compound, symmetry, system, functional, volume [Å³ per atom], expt.
rock-salt BrNa, -, +2% axial strain in the [001] direction, PBE, 27.6, unstrained BrNa (Fm-3m): volume 26.64 Å³/atom (diffraction)
ordered Mg0.5Zn0.5O, P3m1, -, PBE+D3(BJ), 12.2, -
body-centered cubic K, -, -, r2SCAN+SOC, 76.3, "volume 71.77 Å³/atom (66 K, diffraction)"
AgCuO4, Imma, +1% axial strain in the [010] direction, MACE-MPA-0 (machine-learned potential), 14.3, -
MgAl, Fd-3m, -, PET-OMat-S (machine-learned potential), 19.5, -
Mg7SeTe6, R-3m, biaxially strained by -1.2% in the (0001) plane, PET-OMat-S+D3(BJ) (machine-learned potential), 24.2, -
hcp Al, -, -, optB88-vdW, 16.9, Al (Fm-3m): volume 16.60 Å³/atom (diffraction)
HgSeTe7Zn7, Pm, -2% axial strain in the [001] direction, PET-OMat-S (machine-learned potential), 29.3, -